Computed values

At the r²SCAN level, monoclinic CdMgSe6Zn4 in Cm, No. 8 (keeping the MgCdZn4S6 lattice) shows a directional harmonic mean hole mass ⟨1/mh*⟩⁻¹ of 0.400 mₑ. At the r²SCAN level, C3H5NS2 in P-1 (at 3 GPa) shows a directional harmonic mean hole mass ⟨1/mh*⟩⁻¹ of 1.040 mₑ. At the r²SCAN level, rhombohedral ordered Cd0.6Zn0.4S0.2Se0.8 in R3m, No. 160 shows a directional harmonic mean hole mass ⟨1/mh*⟩⁻¹ of 0.340 mₑ. According to r²SCAN, Mg2AgGaTe3Se in Cc has a directional harmonic mean hole mass ⟨1/mh*⟩⁻¹ of 0.345 mₑ and an E − E(Cm order, 67% unlike pairs) of 19.17 meV per atom. At the GGA-PBEsol level, monoclinic CaCs2S4Zn2 in C2/m, No. 12 (ε_[010] = +2%, uniaxial) shows a directional harmonic mean hole mass ⟨1/mh*⟩⁻¹ of 0.829 mₑ, an E(ε) − E(0) of 1.852 meV per atom and a uniaxial stress (+ tensile, − compressive) of 1.144 GPa. At the rev-vdW-DF2 level, monoclinic BrI2NbO in C2/m, No. 12 (+1% biaxial strain parallel to (010), zero out-of-plane strain) shows a directional harmonic mean hole mass ⟨1/mh*⟩⁻¹ of 1.179 mₑ, an E(ε) − E(0) of 0.454 meV per atom and an avg. in-plane stress (+ = tension) of 0.324 GPa. According to r2SCAN+D3(BJ), hexagonal WSe2 (tungsten diselenide) in P-6m2, No. 187 has a directional harmonic mean hole mass ⟨1/mh*⟩⁻¹ of 0.899 mₑ. Measurements on WSe2 (monolayer, P63/mmc) find a hole mass of 0.45 m_e (monolayer, temperature dependence of Shubnikov-de Haas oscillation amplitude). According to PBEsol+SOC, trigonal ordered ZnS0.5Se0.5 in P3m1, No. 156 has a directional harmonic mean hole mass ⟨1/mh*⟩⁻¹ of 0.302 mₑ.